Cu2ZnBr4 (P-42m) by GFN1-xTB (tight binding) -> elastic constant C44 13.05 GPa, Poisson's ratio (Hill average) 0.328, longitudinal speed of sound in a polycrystal 2.798 km/s, transverse speed of sound in a polycrystal 1.415 km/s, elastic Debye temperature 157.4 K
Ca$_3$CuN$_2$O(1 1 0) surface (P4/mmm, #123), 12.3 Å thick film by hybrid DFT (HSE06) (remark: doubtful: it includes the strain energy of another functional's geometry) -> surface energy 0.63 J/m2
CdSn$_3$Se$_4$(1 1 0) surface (P4/mmm, #123), 11.8 Å thick film by DFT (r2SCAN) -> surface energy 0.12 J/m2
TcBr$_3$ (Pmmn, #59), neutral missing Br atom (site 3 of 4), simulation box of 32 atoms by r2SCAN+rVV10 -> mean outward shift of the defect site's first shell of neighbours -0.124 Å, largest shift of a host atom 0.342 Å
Cr4Ru8BeSn3 (Pm-3m) by MACE-MPA-0 (machine-learned potential) (remark: not the ground state) -> volume 14.4 Å³/atom
L12 TiIr$_3$ (Pm$\bar{3}$m, #221), substitutional As impurity at the Ir site, sublattice concentration 1/24 by hybrid DFT (HSE06) -> substitution energy -0.09 eV
Mg2Cd3STe4 (Cm) by WC -> mean electron mass 0.11 m_e
chalcopyrite AgInTe$_2$, substitutional Au impurity at the In site, sublattice concentration 1/8 by r2SCAN+SOC (remark: doubtful: it includes the strain energy of another functional's geometry) -> substitution energy 1.76 eV
IrCoCuAl(1 1 0) surface (F$\bar{4}$3m, #216), 8.2 Å thick film by DFT (PBEsol) -> density of states within about 0.2 eV of the Fermi level 1.092 states/eV per atom, spin polarisation near the Fermi level -58.84 %, largest spin moment on one atom 1.477 μB
CdS(0 0 1) surface (P4$_2$/mnm, #136), 10.4 Å thick film by BEEF-vdW -> calculated band gap 1.59 eV; vs observed: bulk CdS (wurtzite, P63mc): band gap = 2.42 eV (at Γ)
La5IrGa2 (Pbam), (100) surface, 15.8 Å film by DFT (r2SCAN) -> work function 2.43 eV
ordered In$_{0.125}$Ga$_{0.75}$Al$_{0.125}$N (P$\bar{4}$m2, #115), neutral In-on-Ga antisite (site 1 of 2), simulation box of 32 atoms by DFT (r2SCAN) -> mean outward shift of the defect site's first shell of neighbours 0.155 Å, largest shift of a host atom 0.157 Å
Sr$_3$RuFe$_2$O$_9$ (P$\bar{3}$m1, #164) by SOGGA -> density of states within about 0.4 eV of the Fermi level 0.417 states/eV per atom, spin polarisation near the Fermi level 22.30 %, largest spin moment on one atom 3.007 μB
CaAu$_2$AgAl$_2$(10$\bar{1}$0) surface (P$\bar{3}$m1, #164), 7.7 Å thick film by DFT (r2SCAN) -> density of states within about 0.2 eV of the Fermi level 0.341 states/eV per atom
Mg2Pd3Sb (P-3m1), (11-20) surface, 9.1 Å film by HSEsol+SOC (remark: doubtful: it includes the strain energy of another functional's geometry) -> surface energy 0.99 J/m2
CrRu$_5$Al$_4$ (P4/mmm, #123) by SevenNet-l3i5 (machine-learned potential) -> lowest optical phonon at the zone centre (negative if imaginary) 59.77 cm⁻¹
Sr$_2$TaO$_4$ (I4/mmm, #139), neutral native Ta interstitial, simulation box of 35 atoms by N12 (remark: doubtful: the average over energy may be far from the value at the Fermi level itself, and can even change the other way) -> density of states within about 0.4 eV of the Fermi level 0.199 states/eV per atom
ordered InTe$_{0.375}$Se$_{0.5}$S$_{0.125}$ (P3m1, #156) by HSE06+D3(BJ) -> calculated widest gap near the Fermi level 0.826 eV, calculated gap between filled and empty levels 0.826 eV
Ba$_5$Ca (P4/mmm, #123), neutral He in an interstitial position, simulation box of 24 atoms by TM -> density of states within about 0.4 eV of the Fermi level 1.533 states/eV per atom
Mg2Hg2Pb3GeAs8 (C2) by DFT (r2SCAN) -> energy of mixing from MgHgPb2As4 and MgHgGe2As4 in the I-4 structure 9.025 meV/atom
Rb$_2$SrCdAs$_2$ (P$\bar{4}$m2, #115), neutral missing Rb atom, simulation box of 24 atoms by DFT (PBEsol) -> net spin moment of the cell 0.999 μB, largest spin moment on one atom 0.114 μB
MgCuO2 (Cmme), Ag substituting for Cu, 1 in 8 by DFT (r2SCAN) -> substitution energy 1.54 eV
AuAgCuIn (P3m1, #156), neutral Cu-on-Ag antisite, simulation box of 36 atoms by DFT (PBEsol) -> density of states within about 0.4 eV of the Fermi level 0.287 states/eV per atom
CsYbI$_3$ (Pnma, #62) by MACE-MPA-0 (machine-learned potential) -> energy of formation -1.78 eV/atom
ceria (CeO$_2$) (Fm$\bar{3}$m, #225) by DFT (r2SCAN) -> volume 13.4 Å³/atom; vs observed: volume = 13.20 Å³/atom (diffraction)
WCr$_3$ (P4/mmm, #123), neutral missing Cr atom (next to 8 Cr), supercell size: 32 atoms, chemical potential limit: W-rich by DFT (PBEsol) -> defect formation energy 3.46 eV
Al$_8$Ge (I4/mmm, #139), substitutional Zn impurity at the Al site (next to 11 Al and 1 Ge), sublattice concentration 1/24 by PBEsol+D3(BJ) -> density of states within about 0.4 eV of the Fermi level 0.434 states/eV per atom
TiCu$_6$Al$_6$ (C2/m, #12), neutral missing Cu atom (site 1 of 2), simulation box of 26 atoms by DFT (r2SCAN) -> mean outward shift of the defect site's first shell of neighbours -0.044 Å, largest shift of a host atom 0.085 Å
BaRh2B2 (I4/mmm), neutral B vacancy, 25-atom cell, from the pure elements by SevenNet-l3i5 (machine-learned potential) -> defect formation energy 0.94 eV
Al6P2As3Sb (Pmm2) by PET-OMAD-S (machine-learned potential) -> energy of formation -0.41 eV/atom
SrCu$_3$O$_4$ (Cmmm, #65), neutral missing Sr atom, simulation box of 32 atoms by PBEsol+DMFT -> largest lasting moment of a d shell in the paramagnet 0.609 μB, largest instantaneous moment of a d shell 0.917 μB
ScV2B6 (P6/mmm), neutral Sc-on-V antisite, 27-atom cell by HSEsol -> density of states within about 0.4 eV of the Fermi level 0.190 states/eV per atom